Calculated properties

ZrGeHf4O12 (I222, #23) / r²SCAN / energy of mixing from GeHf2O6 and ZrHf2O6 in the C222 structure -0.266 meV/atom
B2 AlPd / GGA-PBEsol / lattice constant a 3.043 Å / density 7.864 g/cm³ / mean distance to the nearest neighbour 2.635 Å / shortest distance between two atoms 2.635 Å [measured: a = 3.036 Å (CsCl type, high-temperature form), density 7.812 g/cm³ (cubic, phase stable above 1128 K, X-ray)]
rutile RuO2, F-on-O substitution, site fraction 1/16 / r2SCAN+rVV10 (remark: doubtful: it includes the strain energy of another functional's geometry) / substitution energy -0.70 eV
PbAl2S4 (Cccm), neutral H interstitial, 28-atom cell / GGA-PBEsol / largest shift of a host atom 0.337 Å
Zn2SnO4 (Pbam, #55) / MACE-MPA-0 (machine-learned potential) / bulk modulus 149 GPa [measured: Zn2SnO4 (inverse cubic spinel, Fd-3m): bulk modulus 150 GPa (300 K, high-pressure synchrotron powder XRD)]
Mo2Ga5 (P4/mbm, #127) / PET-MAD-S 1.6 (machine-learned potential) / formation energy -0.12 eV/atom
wurtzite GaP (P63mc), (10-10) surface, 10.1 Å film / HSE06@PBE / electron affinity 3.52 eV [measured: GaP (F-43m): electron affinity 4 eV (300 K)]
In5NAs4 (Cm, #8), neutral missing As atom (site 3 of 4), supercell of 30 atoms / LDA / density of states within about 0.4 eV of the Fermi level 0.153 states/eV per atom
HgZn3S4 (P3m1) / GGA-PBEsol / computed band gap 0.83 eV
1T-SnSSe, atomically thin sheet, layer number N = 1 / HSE06@PBE (remark: doubtful) / ionization potential 6.77 eV
Ge2Bi2Te5 (Cm, #8) / GGA-PBEsol / formation energy -0.10 eV/atom [measured: Ge2Bi2Te5 (P-3m1): formation enthalpy -210 kJ/mol, or -0.2418 eV/atom (powder, 298 K, EMF of concentration cells)]
ordered GaTe0.5Se0.5 (P3m1, #156), atomically thin sheet, 3L / LDA (remark: doubtful) / electron affinity 4.06 eV